{"formula": "HfNbSi2C4", "sg": "P3m1, no. 156", "case": "biaxial ε∥ = -2.25%, (0001) plane", "xc": "DFT-HSE06", "theoretical band-gap energy [eV]": 0.0}
{"formula": "Ru2CuPtO8", "sg": "Immm, no. 71", "xc": "r2SCAN+SOC", "mean atomic volume [Å³/atom]": 10}
{"formula": "Fe3PbGe2", "sg": "P-6m2, no. 187", "xc": "DFT (LDA)", "theoretical band-gap energy [eV]": 0.0}
{"formula": "La7In", "sg": "Fm-3m, no. 225", "case": "uniaxially strained by +3% along [110]", "xc": "AM05", "D(E) averaged from about 0.2 eV below to about 0.2 eV above EF [states/eV per atom]": 1.276, "strain energy Es [meV/atom]": 3.971, "uniaxial stress (+ tensile, − compressive) [GPa]": 1.168}
{"formula": "cubic perovskite BaMoO3", "sg": "Pm-3m", "case": "+1.2% biaxial strain in the (001) plane", "xc": "DFT-r2SCAN", "mean atomic volume [Å³/atom]": 13}
{"formula": "CaCu2In", "sg": "P4/mmm, no. 123", "xc": "GAM", "incompressibility [GPa]": 49}
{"formula": "Cd2HgZnSe4", "sg": "Cm, no. 8", "xc": "DFT-r2SCAN", "heat of formation [eV/atom]": -0.6}
{"formula": "MnP-type NiSi", "case": "uniaxially strained by +2.25% along [010]", "xc": "SOGGA", "mean atomic volume [Å³/atom]": 12, "observed": "unstrained NiSi (Pnma): volume 12.09 Å³/atom (diffraction)"}
{"formula": "CdHg2Te3", "sg": "I-4m2, no. 119", "xc": "DFT-r2SCAN", "mean atomic volume [Å³/atom]": 35}
{"formula": "Sr2ZnTe2F2", "sg": "P-4m2, no. 115", "xc": "DFT-HSE06", "lattice constant a [Å]": 4.237, "unit-cell parameter c [Å]": 9.440, "density [g cm⁻³]": 5.229, "average nearest-neighbor distance ⟨dNN⟩ [Å]": 2.581}
{"formula": "La3Mg2Ga", "sg": "P-3m1, no. 164", "xc": "DFT-HSE06", "heat of formation [eV/atom]": -0.3}
{"formula": "Ru2GaGe", "sg": "Fm-3m", "xc": "PET-OMat-S (machine-learned potential)", "mean atomic volume [Å³/atom]": 14}
{"formula": "PtAl3", "sg": "Pmmn, no. 59", "xc": "DFT-PBEsol", "D(E) averaged from about 0.2 eV below to about 0.2 eV above EF [states/eV per atom]": 0.415}
{"formula": "4H-SnS2", "sg": "P63mc", "case": "-1% biaxial strain in the (0001) plane", "xc": "DFT (LDA)", "strain energy Es [meV/atom]": 2.053, "direction-averaged in-plane stress σip (positive for tension) [GPa]": -1.534}
{"formula": "InCuHgSiS4", "sg": "I-4, no. 82", "case": "at the lattice parameters of AgCuHgSiS4", "xc": "PET-MAD-S 1.6 (machine-learned potential)", "wavenumber of the lowest-lying optical phonon at the Brillouin zone centre (negative if imaginary) [cm-1]": -73.61}
{"formula": "NbPtAl2", "sg": "P4/mmm", "xc": "SCAN", "remark": "doubtful: it relaxed to a cell whose proportions differ from the given one's by over 8%", "mean atomic volume [Å³/atom]": 15}
{"formula": "NbPtCu2", "sg": "P4/mmm, no. 123", "xc": "DFT-r2SCAN", "mean atomic volume [Å³/atom]": 14}
{"formula": "GeSi10C", "sg": "P3m1, no. 156", "case": "biaxial ε∥ = -0.75%, (11-20) plane", "xc": "r2SCAN+rVV10", "mean atomic volume [Å³/atom]": 18}
{"formula": "ScInOSe2", "sg": "P4/nmm, no. 129", "xc": "DFT-r2SCAN", "heat of formation [eV/atom]": -1.9}
{"formula": "Y2S2Se", "sg": "Immm, no. 71", "xc": "DFT-r2SCAN", "mean atomic volume [Å³/atom]": 28}
{"formula": "Ga", "sg": "R-3m, no. 166", "xc": "BEEF-vdW", "D(E) averaged from about 0.4 eV below to about 0.4 eV above EF [states/eV per atom]": 0.359}
{"formula": "CaCoPtO6", "sg": "P312, no. 149", "xc": "PET-OMat-S (machine-learned potential)", "arithmetic mean of the Voigt and Reuss shear moduli [GPa]": 41.62, "aggregate Young's modulus Y (VRH) [GPa]": 109.3, "c11 [GPa]": 193.0, "c12 [GPa]": 103.8, "c13 [GPa]": 63.35, "c33 [GPa]": 102.3}
{"formula": "In3P2Sb", "sg": "P3m1", "xc": "r2SCAN+rVV10+SOC", "heat of formation [eV/atom]": -0.2}
{"formula": "LiCdInSe3", "sg": "Cm, no. 8", "xc": "r2SCAN+D4", "remark": "doubtful", "mh* (harmonic average over directions) [m_e]": 0.463}